DFT results

According to PBE+D3(BJ), AlBP2 (P-6m2) has a formation energy per atom of 0.5 eV atom⁻¹.

At the revPBE level, Pb2ZrGeO6 (Amm2) (-1.2% biaxial strain in the (100) plane) shows a V/N of 14 A^3/atom.

At the SevenNet-l3i5 (machine-learned potential) level, ScAl2N3 (Immm) shows a V/N of 10 A^3/atom.

According to PET-OMAD-S (machine-learned potential), Pb2Hg2SeTe3 (Cm) (remark: without LO-TO splitting) has an ω_max(Γ) of 169 cm⁻¹.

At the r2SCAN level, Ti3Se4 (C2/m) (+1.5% shear strain between [001] and [010]) shows a DOS near EF (about ±0.2 eV) of 0.568 states/eV per atom, a spin polarization near EF of 46.24 %, a highest spin magnetic moment among all atomic sites of 1.177 Bohr magnetons, an energy relative to the unstrained structure of 0.614 meV/atom and a shear stress of 0.658 GPa.

At the r²SCAN+SOC level, Ga2AlInAsBi3 (Cm) (remark: doubtful) shows a DOS near EF (about ±0.2 eV) of 0.052 states/eV per atom.

According to rev-vdW-DF2, ordered Sn0.5Ge0.5Se (Pmc2_1) (-0.5% biaxial strain in the (001) plane) has a length of lattice vector a of 4.012 Å, a cell parameter along the b axis of 4.423 Å, a lattice constant c of 11.36 Å, a mass density of 5.753 g/cm^3, a mean nearest-neighbour (NN) spacing of 2.634 Å and a minimum first-shell coordination distance d_min of Sn of 2.800 Å.

At the MACE-MPA-0 (machine-learned potential) level, ZnSiCl6 (R-3) shows a formation energy per atom of -1.0 eV atom⁻¹.

At the r2SCAN level, an atomically thin sheet of Ga6Te3Se2S (+1.5% uniaxial strain along a shortest lattice vector) (remark: doubtful) shows an ionisation energy of 5.7 eV.

According to PW91, ordered Ge0.25Si0.75 (Fmm2) (-2% biaxial strain in the (100) plane) (remark: doubtful: so small a gap may close between the k-points) has a calculated band gap of 0.0 eV.

At the RPBE level, NaLiBa6N2 (P-6m2) shows a V/N of 42 A^3/atom.

At the PET-OMAD-S (machine-learned potential) level, ordered HgSe0.5Te0.5 (P3m1) (+1.2% uniaxial strain along [11-20]) shows an energy relative to the unstrained structure of 0.469 meV/atom and a σ (uniaxial, tension positive) of 0.386 GPa.

According to PBEsol, ordered Sn0.5Si0.125Ge0.375 (P3m1) (+1.5% biaxial strain in the (0001) plane) has a strain component in the direction normal to (0001) of -0.778 %.

At the vdW-DF-cx level, TaNbO5 (P2_1/m) shows a calculated Eg^dir of 2.687 eV.

At the LDA level, Be2NiZnAl2 (Pm) (at 8 GPa) shows a DOS near EF (about ±0.4 eV) of 0.307 states/eV per atom.

At the r2SCAN level, Sr3Nb2S7 (C2/m) (at 0.5 GPa) shows a V/N of 24 A^3/atom.

According to PBE, Mo2Co (Fm-3m) (remark: not the ground state) has a formation energy per atom of 0.6 eV atom⁻¹.

According to GFN1-xTB (tight binding), Al4P3Sb (Cm) has a V/N of 22 A^3/atom.

At the SevenNet-0 (machine-learned potential) level, WMoCuAl5 (P4/mmm) (-1.6% biaxial strain in the (001) plane) shows a V/N of 15 A^3/atom.

According to PBE, CdHgZn2Te4 (Cm) (+3% uniaxial strain along [010], other dimensions held) (remark: doubtful: the gap is so narrow that the bands may be inverted) has a directionally averaged hole effective mass (harmonic mean) of 0.068 mₑ.

According to LDA, zinc blende GaSb (remark: without LO-TO splitting) has an ω_max(Γ) of 230 cm⁻¹. Measurements on it find a highest zone-centre phonon of 225.6 cm⁻¹ (zinc blende, Raman scattering).

At the r²SCAN+rVV10 level, Sr2HfTiO6 (Pmm2) (+3% biaxial strain in the (010) plane) (remark: doubtful) shows a directionally averaged hole effective mass (harmonic mean) of 1.418 mₑ.

At the PBE level, Au2CuSn3 (Cmc2_1) (-1% biaxial strain in the (001) plane) shows a DOS near EF (about ±0.4 eV) of 0.370 states/eV per atom and an avg. in-plane stress (+ = tension) of -1.434 GPa.

According to PBEsol, Sr2SnTiO6 (Pmm2) has a mass density of 5.750 g/cm^3, a mean nearest-neighbour (NN) spacing of 2.090 Å, a length of lattice vector a of 3.982 Å, a cell parameter along the b axis of 7.919 Å, a lattice constant c of 4.010 Å and an average distance from the Sn site to its 6 nearest neighbors of 2.016 Å.

At the PBEsol level, ordered Cd0.2Zn0.8S (P3m1) (+2% biaxial strain in the (0001) plane) shows a me* of 0.17 mₑ.

According to SevenNet-0 (machine-learned potential), NiIn2 (I4/mmm) (remark: without LO-TO splitting) has an ω_max(Γ) of 120 cm⁻¹.

At the PBE level, La3LuO6 (Pm) shows a calculated Eg^dir of 4.069 eV.

At the GLLB-SC level, ordered Hf0.75Zr0.25O2 (P-42m) (-1% uniaxial strain along [001]) shows a me* of 1.15 mₑ.

According to PBE, Ba2MgB6O12 (R-3) has a V/N of 12 A^3/atom. In experiments on Ba2MgB6O12 (R-3), the volume is 11.57 Å³/atom (293 K, diffraction).

According to LDA, Sc2GaAl3N6 (Cm) (remark: doubtful: it includes the strain energy of another functional's geometry) has a formation energy per atom of -1.5 eV atom⁻¹.

According to LAK, Gd2O2S (P-3m1) (on the lattice of Lu2O2S) has a highest spin magnetic moment among all atomic sites of 6.696 Bohr magnetons. When unstrained Gd2O2S (P-3m1) is measured, the ordered moment is 6.78 μB (powder, for Gd, 1.8 K, magnetisation plateau above 12 T).

At the PBE level, La2GaAlO6 (R-3) shows a length of lattice vector a of 5.508 Å, a lattice constant c of 13.33 Å, a mass density of 6.690 g/cm^3 and a mean nearest-neighbour (NN) spacing of 2.038 Å.